1. MgRh3In3 in R-3m: r2SCAN+rVV10 crystal density 9.02 g/cm^3, E_compound − E_competing phases 23 meV per atom, atomization energy per atom 4.41 eV per atom, DOS at the Fermi level 0.41 per eV per atom
2. rock-salt HoTe in Fm-3m: r2SCAN+rVV10 V/N 28.2 Å³/atom [experimental value: volume 28.23 Å³/atom (diffraction)]
3. Ti2VC2 in R-3m: DFT-r2SCAN crystal density 4.98 g/cm^3, E_compound − E_competing phases 116 meV per atom, atomization energy per atom 6.57 eV per atom, DOS at the Fermi level 0.61 per eV per atom
4. Mg4MnPd15 in P4/mmm, (100) surface: DFT-r2SCAN surface energy per unit area 1.59 J/m²
5. In4CdAs4S in R3m, Al_i center: a hydrogen-like model (on r2SCAN+rVV10's band mass) (remark: a hydrogen-like estimate) donor ionisation energy (EC − ED) 0.00 eV, min(ET − EV, EC − ET) for the deepest defect level 0.04 eV
6. TaTeS (001) surface in P2_1/m: DFT-r2SCAN (remark: on (001), next to Te) DFT-r2SCAN reaction barrier for H2 dissociation starting from the free molecule and clean surface 1.798 eV, r2SCAN dissociative adsorption energy of H2 (adjacent fragments) 1.16 eV, H2 dissociation TS energy (r2SCAN) 1.80 eV
7. TiPt2Si in Pnma: DFT-r2SCAN incompressibility 210 GPa
8. GaTe in I4/mcm: r2SCAN+rVV10 (remark: with most of the surface rearranged) contribution of {001} to the surface area of the equilibrium crystal shape (ECS) 0.0 %
9. Ti5Te4 in I4/m: DFT-r2SCAN incompressibility 41 GPa
10. RbBaPS4 in Pnma: DFT-HSE06 theoretical smallest valence-to-conduction band separation at the same k-point 3.40 eV, theoretical band gap including spin-orbit coupling 3.38 eV
11. double perovskite RuLa2NaO6: DFT-r2SCAN highest magnetic moment on any atom 1.58 μB, volume magnetization μ0M 0.00 T, energy of the lowest non-ferromagnetic order relative to the ferromagnetic state -9 meV per magnetic atom [experimental value: ordered moment 1.87 μB (monoclinic double perovskite, for Ru, 4 K, neutron powder diffraction)]
12. ZnGdCsTe3 in Cmcm: DFT-r2SCAN theoretical bandgap 1.86 eV [experimental value: optical gap 2.13 eV (at an unstated temperature, by optical absorption, on a single crystal)]
13. beta-Ga2O3 (010) surface: HSE06, as a correction to r2SCAN+rVV10 IP (HSE06) 8.29 eV, HSE06 electron affinity 4.04 eV [experimental value: Ga2O3 (C2/m): electron affinity 4 eV]
14. ZnV3O8 in Iba2, (110) surface: r2SCAN+U H2O adsorption energy (ΔE_ads) at a cationic metal or metalloid center -0.70 eV
15. CuNd2CsS4 in Cmcm: DFT-HSE06 ΔEf -1.83 eV per atom
16. Fe4Ir in I4/m, (310) surface: DFT-r2SCAN E_vac − EF 4.89 eV
17. CaKI3 in Cmcm: r2SCAN+U ΔSCF Stokes shift of Ce(III) luminescence 0.10 eV
18. ThMn2Si2 in I4/mmm: DFT-r2SCAN shear modulus μ 78 GPa, Young's modulus of elasticity 188 GPa
19. PtRu2 in I4/mmm: DFT-r2SCAN O adsorption energy (r2SCAN) -0.58 eV, adsorption energy of CO calculated with the r²SCAN functional -2.26 eV, E_ads(O) − E_ads(CO) (r²SCAN) 1.683 eV
20. Os6Pa2B in Fm-3m: r2SCAN+rVV10 incompressibility 294 GPa
21. CdPb2TeO6 in C2/c: DFT-HSE06 theoretical bandgap 3.28 eV
22. InHg2CuS4 in I-4: DFT-r2SCAN crystal density 6.25 g/cm^3, E_compound − E_competing phases 9 meV per atom, atomization energy per atom 2.81 eV per atom
23. Co2ZnGe in Fm-3m: DFT-r2SCAN V/N 11.5 Å³/atom
24. Ca2Ga2O5 in Pbca: DFT-r2SCAN ΔEf -2.64 eV per atom
25. HfNa2Si2O7 in P-1: r2SCAN+rVV10 crystal density 4.49 g/cm^3, E_compound − E_competing phases -14 meV per atom, atomization energy per atom 6.28 eV per atom
26. ScRuAl in P4/nmm: DFT-r2SCAN incompressibility 115 GPa
27. Zn3Cu2Ba in Cmcm: r2SCAN+rVV10 shear modulus μ 27 GPa, Young's modulus of elasticity 72 GPa
28. V3SiC2 in P63/mmc: DFT-r2SCAN surface energy for the energetically favored orientation and termination 1.72 J/m², electron work function for the energetically most favorable surface orientation and termination 4.17 eV
29. BiZnMn in P2_1/m: DFT-r2SCAN V/N 20.6 Å³/atom
30. La3SnO6 in R-3, Ga on Sn's site: r2SCAN, against HSE06's band edges donor ionisation energy (EC − ED) 1.48 eV, energy of the defect's acceptor level (E_VBM = 0) 1.82 eV, min(ET − EV, EC − ET) for the deepest defect level 1.48 eV
31. Hf3C2 in Fddd, (102) surface: DFT-r2SCAN surface energy per unit area 2.42 J/m²
32. Tc5Si3 (112) surface in I4/mcm: DFT-PBEsol E_vac − EF 4.79 eV